* MgZn5S3Te3 in P3m1: PET-OMAD-S+D3(BJ) (machine-learned potential) G_VRH 23.94 GPa, aggregate Young's modulus Y (VRH) 63.63 GPa, elastic constant C11 96.30 GPa, elastic constant C12 49.32 GPa, elastic constant C13 39.43 GPa, elastic constant C33 108.6 GPa
* ordered Ga0.2Al0.8As in I-4m2: GFN1-xTB (tight binding) θ_D^el 309.4 K
* BaSrSbI in R3m: PBEsol bulk modulus B 23 GPa
* EuLiTeF in P4/nmm: PBEsol (remark: doubtful) effective mass of electrons 0.35 m_0
* TiCu6Al in Pmm2: PET-OMat-S (machine-learned potential) G_VRH 47.11 GPa, aggregate Young's modulus Y (VRH) 126.9 GPa, Poisson's ratio from the Hill-averaged bulk and shear moduli 0.347, v_L (polycrystal) 5.179 km s⁻¹, aggregate shear-wave velocity V_S 2.506 km s⁻¹, θ_D^el 360.2 K
* RbMnBiCl6 in P312: PET-OMat-S (machine-learned potential) minimum optical phonon frequency ω_min at the Γ point (imaginary modes negative) 33.56 cm^-1
* NaFeAs2O6 in R3: HSE06 (remark: not the ground state) crystallographic density D_x 4.282 g/cm^3, nearest-neighbor distance averaged over all atoms 1.844 angstrom, a 5.062 angstrom, c 17.02 angstrom, average As-site bond length (6 nearest neighbors) 2.212 angstrom
* C20H14N2S6 in P21/c, at 4.5 GPa: DD-RSH-CAM computed E_g 1.65 eV
* TiMn2 in Fd-3m, tetrahedral magnetic structure: LDA (remark: doubtful) volume 11.9 Å^3/atom [measured: TiMn2 (P63/mmc): volume 13.38 Å³/atom (diffraction)]
* La2STeH2 in P-3m1: r2SCAN volume 20.4 Å^3/atom
* C12H12N2Se2 in P-1: LDA computed E_g 1.86 eV
* SnC9Si2 in P-4m2: PBEsol enthalpy of formation 0.71 eV/atom
* La2ScAlO6 in I4/m, lattice fixed to that of La2LuAlO6: HSE06 computed E_g^dir 4.933 eV, median ħω of optical transitions 9.970 eV
* SeS2 in R-3m: rev-vdW-DF2 computed E_g 0.59 eV
* Sn5Ge3O8 in I4mm: LDA (remark: doubtful: it includes the strain energy of another functional's geometry) enthalpy of formation -1.44 eV/atom
* Ba2GaNbO6 in P4/mmm: HSE06 enthalpy of formation -2.72 eV/atom